Calculated properties

HISS run on CsTbS2 (cesium terbium sulfide) (P63/mmc, No. 194) (remark: 4f levels left out) finished: calculated Eg (HISS) = 3.51 eV, offset of the lowest direct gap above the band gap calculated with HISS = 0.65 eV
HISS run on Ag2CdSiSeS3 (Cm) finished: calculated Eg (HISS) = 2.35 eV, offset of the lowest direct gap above the band gap calculated with HISS = 0.13 eV
HISS run on spinel zinc gallium oxide (Fd-3m, No. 227) finished: calculated Eg (HISS) = 5.43 eV, offset of the lowest direct gap above the band gap calculated with HISS = 0.23 eV
HISS run on cubic barium metastannate finished: calculated Eg (HISS) = 3.60 eV, offset of the lowest direct gap above the band gap calculated with HISS = 0.41 eV; vs expt.: band gap 3.1 eV (perovskite)
HISS run on CaCdO2 (calcium cadmium oxide) (R-3m, No. 166) finished: calculated Eg (HISS) = 4.27 eV, offset of the lowest direct gap above the band gap calculated with HISS = 0.57 eV; vs expt.: Cd0.5Ca0.5O (alloy, Fm-3m): optical gap 2.83 eV
HISS run on zinc-blende ZnSe (F-43m) finished: calculated Eg (HISS) = 2.85 eV, offset of the lowest direct gap above the band gap calculated with HISS = 0.00 eV; vs expt.: band gap 2.8 eV (0 K)
HISS run on delafossite silver indium oxide finished: calculated Eg (HISS) = 2.43 eV, offset of the lowest direct gap above the band gap calculated with HISS = 0.99 eV; vs expt.: band gap 2.05 eV (3-layer polytype, powder, diffuse reflectance)
HISS run on MgCdSe2 (P-4m2) finished: calculated Eg (HISS) = 2.90 eV, offset of the lowest direct gap above the band gap calculated with HISS = 0.00 eV
HISS run on alpha-strontium metasilicate (C2/c, No. 15) finished: calculated Eg (HISS) = 7.36 eV, offset of the lowest direct gap above the band gap calculated with HISS = 0.06 eV
HISS run on CdZn4O5 (cadmium zinc oxide) (I-4m2, No. 119) finished: calculated Eg (HISS) = 2.72 eV, offset of the lowest direct gap above the band gap calculated with HISS = 0.00 eV
HISS run on Cd4BeSe5 (cadmium beryllium selenide) (I-4, No. 82) finished: calculated Eg (HISS) = 2.36 eV, offset of the lowest direct gap above the band gap calculated with HISS = 0.00 eV
HISS run on LN-type zinc tin trioxide finished: calculated Eg (HISS) = 4.18 eV, offset of the lowest direct gap above the band gap calculated with HISS = 0.00 eV; vs expt.: band gap 3.4 eV
HISS run on sodium tetrabromogallate (Pnma, No. 62) finished: calculated Eg (HISS) = 5.35 eV, offset of the lowest direct gap above the band gap calculated with HISS = 0.00 eV
HISS run on CuHg2AlS4 (copper mercury aluminum sulfide) (I-4, No. 82) finished: calculated Eg (HISS) = 1.82 eV, offset of the lowest direct gap above the band gap calculated with HISS = 0.00 eV
HISS run on HgCd5O6 (C2/m) finished: calculated Eg (HISS) = 1.09 eV, offset of the lowest direct gap above the band gap calculated with HISS = 0.07 eV
HISS run on Cd5TeSe4 (P3m1, No. 156) finished: calculated Eg (HISS) = 1.18 eV, offset of the lowest direct gap above the band gap calculated with HISS = 0.00 eV; vs expt.: CdSe0.8Te0.2 (alloy, P63mc): band gap 1.56 eV (film, optical absorption)